DFT results

According to PET-MAD-S 1.6 (machine-learned potential), Lu2InSe (R-3m) has a lowest zone-center optical phonon frequency (negative if imaginary) of 81.03 cm⁻¹.

At the DFT-r2SCAN level, La<sub>2</sub>AsTe (P4/mmm) (remark: without LO-TO splitting) shows a top zone-centre optical mode of 172 cm⁻¹.

According to PET-OMat-S (machine-learned potential), ZrV<sub>5</sub>O<sub>3</sub> (P31m) (using the ZrAg<sub>5</sub>O<sub>3</sub> cell parameters) has a lowest zone-center optical phonon frequency (negative if imaginary) of 89.77 cm⁻¹.

According to HSE06+D3(BJ), Zr3SeTe5 (P3m1) has a V/N of 27.1 Å³ per atom.

According to rVV10, In<sub>2</sub>Ga<sub>2</sub>S<sub>3</sub>Se (Cm) (remark: without LO-TO splitting) has a top zone-centre optical mode of 311 cm⁻¹.

At the DFT-PBEsol level, LaRh<sub>2</sub>Zn<sub>3</sub> (P6/mmm) shows a V/N of 17.0 Å³ per atom.

According to BEEF-vdW, SC16 GaAs (Pa-3) (+3% axial strain in the [001] direction) has a V/N of 22.8 Å³ per atom. Experimentally, unstrained GaAs (F-43m) has a volume of 22.59 Å³/atom (diffraction).

At the PET-OMat-S+D3(BJ) (machine-learned potential) level, SrCdAsI (R-3m) shows an isotropic shear modulus μ (Hill approximation) of 13.50 GPa, an E<sub>Hill</sub> of 34.19 GPa, a C11 of 57.26 GPa, a C12 of 18.22 GPa, a C13 of 11.86 GPa and a C33 of 31.84 GPa.

According to DFT-HSE06, Sc<sub>2</sub>AlSi<sub>2</sub> (Immm) has a calculated band gap of 0.00 eV.

At the rVV10 level, LuSBr (Pmmn) (on the lattice of TbSBr) shows a lowest zone-center optical phonon frequency (negative if imaginary) of 51.13 cm⁻¹.

At the DFT-r2SCAN level, CdIn<sub>2</sub>SnO<sub>6</sub> (R3) (remark: without LO-TO splitting) shows a top zone-centre optical mode of 621 cm⁻¹.

At the mBEEF level, ordered HfGe<sub>0.25</sub>Sn<sub>0.75</sub> (P-43m) shows a V/N of 32.3 Å³ per atom.

At the DFT-HSE06 level, LiSrAs (P4/nmm) shows a calculated band gap of 1.47 eV.

At the evGW0@PBEsol level, Cs2ZnSnTe4 (I-42m) shows a calculated band gap of 2.06 eV.

According to DFT-r2SCAN, FeNiP (P-62m) has a net magnetization of 0.74 μ_B/atom.

According to optB88-vdW, V<sub>3</sub>Mo<sub>5</sub> (P4/mmm) (under 16 GPa) (remark: doubtful: the average over energy may be far from the value at the Fermi level itself, and can even change the other way) has a density of states N(E) averaged over approximately E<sub>F</sub> ± 0.2 eV of 0.543 states/eV per atom.

According to DFT (LDA), SnSi3 (P-4m2) (+3% uniaxial strain along [100], other dimensions held) has a strain-induced change in total energy of 9.128 meV atom⁻¹ and a uniaxial stress (tension positive) of 4.135 GPa.

According to DFT-PBEsol, AgCoB (P4/nmm) has an ab-plane ρ × λ of 11.85 10⁻¹⁶ Ω m², a (ρλ)_c of 12.23 10⁻¹⁶ Ω m², a Poisson's ratio (Hill) of 0.361, a v<sub>L</sub> (polycrystal) of 5.322 km/s, a polycrystalline transverse sound velocity of 2.484 km/s and a θ<sub>D</sub> from elastic constants of 373.6 K.

According to DFT-PBEsol, Ge2SSe (I-42d) has a V/N of 24.2 Å³ per atom.

At the DFT-HSE06 level, weberite-type La3TaO7 (Cmcm) (-1% uniaxial strain along [100]) shows a calculated E<sub>g</sub> (direct) of 5.129 eV. In the lab, unstrained La3TaO7 (orthorhombic weberite, Cmcm) shows a band gap of 4.6 eV.

At the DFT-PBEsol level, In<sub>2</sub>LuAlSe<sub>6</sub> (R3) shows an electron effective mass of 0.11 m_0.

At the DFT-PBEsol level, CdGaSbSe (R3m) shows a density ρ of 5.602 g/cm^3, an average nearest-neighbor distance of 2.556 Å, a length of lattice vector a of 4.308 Å, a cell length c of 21.19 Å and an average Se-site bond length (4 nearest neighbors) of 2.619 Å.

At the M06-SX level, Rb<sub>2</sub>MnI<sub>4</sub> (I4/mmm) (ε<sub>biax</sub> = -0.75% in the (001) plane) shows a maximum spin magnetic moment on a single atom of 4.570 μ_B.

According to DFT-PBEsol, Gd<sub>2</sub>AsO<sub>2</sub> (I4/mmm) has a density ρ of 7.695 g/cm^3, an average nearest-neighbor distance of 2.449 Å, a length of lattice vector a of 3.773 Å, a cell length c of 12.78 Å and an average Gd-site bond length (4 nearest neighbors) of 2.225 Å.